| Compound | Symmetry | Case | Theory | Remark | Result | experimental value |
|---|---|---|---|---|---|---|
| ZrSe2Br2 | C2/m | - | rVV10 | - | computed Eg (direct) 0.942 eV | - |
| Ca2TeI2 | R-3m | - | r2SCAN+rVV10 | without LO-TO splitting | highest-frequency Γ mode without LO–TO splitting 227 1/cm | - |
| α-GeTe | R3m | - | DD-RSH-CAM | - | computed bandgap 0.77 eV | band gap = 0.6 eV (distorted rock salt) |
| BiSr2I | R-3m | - | HISS | - | computed bandgap 1.76 eV | - |
| CuTi2Zr3 | P4/mmm | - | SOGGA | - | mean atomic volume 18.5 Å³ per atom | - |
| Sb2GaN2As | P3m1 | - | HSE06 | - | CBM effective mass 0.50 mₑ | - |
| B1 CdS | - | uniaxial strain ∥ [110]: +1% | sX-LDA | - | computed Eg (direct) 2.141 eV | unstrained CdS (P63mc): band gap = 2.4 eV (bulk) |
| L12 Pd3Cr | - | - | PBEsol | not the ground state | DOS within ~0.2 eV of EF 1.281 states/eV per atom; average band velocity magnitude at EF 2.425 10⁵ m/s; spin polarisation of the electronic states near the Fermi level 58.40 %; highest spin moment of any atom 2.731 μB | - |
| Al2Ge2O7 | C2/m | - | LDA | - | CBM effective mass 0.36 mₑ | - |
| γ-AlTi | P4/mmm | - | LDA (VWN) | - | DOS within ~0.4 eV of EF 0.920 states/eV per atom | - |
| GaAl2P3 | R3 | - | SCAN | - | computed bandgap 1.96 eV | - |
| Ba4ZnCuO6 | C2/m | - | PET-OMat-S (machine-learned potential) | without LO-TO splitting | highest-frequency Γ mode without LO–TO splitting 485 1/cm | - |
| SnZnCu2S3Se | P1 | uniaxial strain ∥ [010]: +1% | HSE06 | - | computed bandgap 1.18 eV | - |
| Cs3SbTe3 | R3m | - | LDA | - | CBM effective mass 0.39 mₑ | - |
| PdCu5Ti2 | I4/mmm | - | PBEsol | - | K0 155 GPa | - |
| PbPdYLi | F-43m | - | PBEsol | - | C44 60.84 GPa; VRH Poisson's ratio 0.276; longitudinal sound velocity vl (polycrystalline) 4.006 km/s; S-wave velocity of the polycrystalline material 2.229 km/s; θD from elastic constants 276.5 K | - |